Computed values

We ran EAM (force field) on TaAu5 (P4/mmm) (-0.75% uniaxial strain along [100]) and found that its average volume per atom is 17.3 Å^3/atom.
When monoclinic C$_{2}$H$_{7}$ClN$_{4}$O$_{5}$ (P2$_{1}$/c) (under 2 GPa) is calculated with PET-OMat-S+D3(BJ) (machine-learned potential), the average volume per atom is 8.7 Å^3/atom.
When trigonal MgLaNi$_{2}$Ga$_{2}$ (P$\bar{3}$m1) is calculated with r2SCAN, the unit cell dimension a is 4.202 Å, the c-axis lattice parameter is 7.046 Å, the density is 6.473 g/cm^3, the average nearest-neighbor distance is 2.603 Å, the distance from magnesium to the closest atom in its first coordination shell is 2.625 Å and the maximum first-shell bond length around magnesium is 2.826 Å.
When tetragonal MnAu$_{9}$Cu$_{2}$ (P4/mmm) is calculated with PET-OMat-S (machine-learned potential), the arithmetic mean of the Voigt and Reuss shear moduli is 21.69 GPa, the Hill Young's modulus E$_{H}$ is 61.69 GPa, the elastic stiffness c11 is 150.0 GPa, the elastic stiffness c12 is 121.2 GPa, the elastic stiffness c13 is 124.8 GPa and the elastic stiffness c33 is 151.6 GPa.
We ran DD-PBE0 on rhombohedral SrPbCl$_{6}$ (R$\bar{3}$m) and found that its calculated energy band gap is 2.94 eV.
When orthorhombic MgRu$_{2}$P (Cmcm) is calculated with LAK, the DOS within ~0.2 eV of E$_{F}$ is 0.405 states/eV per atom.
We ran SevenNet-l3i5 (machine-learned potential) on Th4N2Bi2SO (C222) (+1% biaxial strain in the (100) plane) and found that its average volume per atom is 23.6 Å^3/atom.
When monoclinic Co$_{4}$Pd$_{3}$ (C2/m) (ferromagnetic order) is calculated with PBEsol, the net magnetization is 1.14 μB/atom.
We ran r2SCAN on PdNi3Au3In3 (P3m1) (-0.8% biaxial strain in the (0001) plane) and found that its unit cell dimension a is 4.290 Å, its c-axis lattice parameter is 10.73 Å, its density is 11.82 g/cm^3, its average nearest-neighbor distance is 2.584 Å, its distance from palladium to the closest atom in its first coordination shell is 2.588 Å and its maximum first-shell bond length around palladium is 2.924 Å.
When orthorhombic PTeF$_{3}$ (Pmn2$_{1}$) (under 8 GPa) is calculated with DD-RSH-CAM, the calculated energy band gap is 4.01 eV.
When tetragonal CS$_{2}$ (P4$_{2}$/mnm) (+1.5% equibiaxial strain in (001)) is calculated with LDA (remark: doubtful), the hole effective mass m$_{h}$* harmonically averaged over directions is 1.086 m₀.
When inverse Heusler Mn2CoGe (F-43m) (-0.75% biaxial strain in the (001) plane) is calculated with r2SCAN (remark: doubtful: the run may have ended in a false, metastable or unconverged electronic or spin state), the DOS within ~0.2 eV of E$_{F}$ is 0.449 states/eV per atom, the ⟨v$_{F}$⟩ is 4.270 10⁵ m/s, the spin polarisation near the Fermi level is -17.83 %, the maximum site-projected spin moment is 3.842 Bohr magnetons, the orbital magnetic moment μ$_{L}$ of the most magnetic species is 0.011 Bohr magnetons and the E(ε) − E(0) is 0.043 meV atom⁻¹.
When cubic BaTiS$_{3}$ (Pm$\bar{3}$m) is calculated with MACE-MPA-0 (machine-learned potential), the heat of formation is -1.61 eV/atom.
When orthorhombic CdSnZn$_{2}$O$_{4}$ (Pmm2) is calculated with LMBJ (remark: doubtful), the hole effective mass m$_{h}$* harmonically averaged over directions is 6.589 m₀.
We ran LDA on cubic IrCo$_{2}$ (Fd$\bar{3}$m) and found that its DOS within ~0.2 eV of E$_{F}$ is 1.912 states/eV per atom, its spin polarisation near the Fermi level is -21.58 % and its maximum site-projected spin moment is 1.656 Bohr magnetons.
We ran HSE06 on tetragonal RhNi$_{4}$ (I4/mmm) and found that its DOS within ~0.2 eV of E$_{F}$ is 0.436 states/eV per atom, its spin polarisation near the Fermi level is -49.70 % and its maximum site-projected spin moment is 1.113 Bohr magnetons.
When monoclinic ordered InTa$_{0.5}$Nb$_{0.5}$O$_{4}$ (P2) is calculated with OFR2, the calculated min. direct gap is 3.616 eV.
When C2F3N (P21/c) (at 1.5 GPa) is calculated with LDA, the calculated min. direct gap is 6.743 eV.
When monoclinic Ni$_{2}$GaSnAl (Cm) is calculated with PBEsol, the average volume per atom is 14.8 Å^3/atom.
We ran r2SCAN on alpha-SrSiO$_{3}$ (C2/c) (under uniaxial strain of -1.2% in the [010] direction) and found that its average volume per atom is 14.9 Å^3/atom. As measured, unstrained SrSiO3 (C2/c) has a volume of 14.87 Å³/atom (293 K, diffraction).
When monoclinic BiO$_{2}$ (C2/c) (+3% equibiaxial strain in (100)) is calculated with MACE-MPA-0 (machine-learned potential), the E(ε) − E(0) is 11.30 meV atom⁻¹ and the average in-plane stress (σ$_{xx}$ + σ$_{yy}$)/2 (tensile > 0) is 3.670 GPa.
We ran HSE06 on tetragonal Ta$_{2}$PtNiCu$_{2}$Al$_{2}$ (P$\bar{4}$m2) and found that its average volume per atom is 14.2 Å^3/atom.
When rhombohedral SrBiFeTiO$_{6}$ (R3) is calculated with PBEsol (remark: not the ground state; doubtful), the hole effective mass m$_{h}$* harmonically averaged over directions is 1.638 m₀.
When NaVCoP2 (I-4m2) is calculated with PBEsol+DMFT, the long-time d-shell moment in the paramagnet (maximum over sites) is 0.633 Bohr magnetons, the largest unscreened (instantaneous) d-shell local moment is 1.958 Bohr magnetons and the quasiparticle mass enhancement is 1.624.
We ran HSE06 on monoclinic Ag$_{3}$Cd$_{2}$SbO$_{6}$ (C2/m) and found that its heat of formation is -0.88 eV/atom.
When trigonal CuLi$_{2}$IrH$_{6}$ (P$\bar{3}$m1) is calculated with PBEsol, the bulk elastic modulus is 40 GPa.
When hexagonal Sb$_{2}$Si$_{3}$S$_{9}$ (P6$_{3}$/m) (+2% equibiaxial strain in (0001)) is calculated with TASK, the calculated min. direct gap is 2.924 eV.
When orthorhombic SrHfO$_{3}$ (Cmcm) (under uniaxial strain of -2% in the [100] direction) is calculated with PBEsol, the m$_{e}$* is 0.54 m₀.
We ran r2SCAN on Ag3Ru4 (R-3m) and found that its DOS within ~0.2 eV of E$_{F}$ is 0.927 states/eV per atom.
When Tm2PdPtBi2 (P-4m2) is calculated with PBEsol (remark: doubtful: the average over energy may be far from the value at the Fermi level itself, and can even change the other way), the DOS within ~0.2 eV of E$_{F}$ is 3.301 states/eV per atom.
We ran r2SCAN on Cr4BC (I422) (+0.8% biaxial strain in the (001) plane) and found that its DOS within ~0.2 eV of E$_{F}$ is 0.779 states/eV per atom, its E(ε) − E(0) is 2.063 meV atom⁻¹ and its average in-plane stress (σ$_{xx}$ + σ$_{yy}$)/2 (tensile > 0) is 4.546 GPa.
When monoclinic Ga$_{4}$NbSe$_{8}$ (C2/m) is calculated with LDA, the DOS within ~0.4 eV of E$_{F}$ is 0.239 states/eV per atom.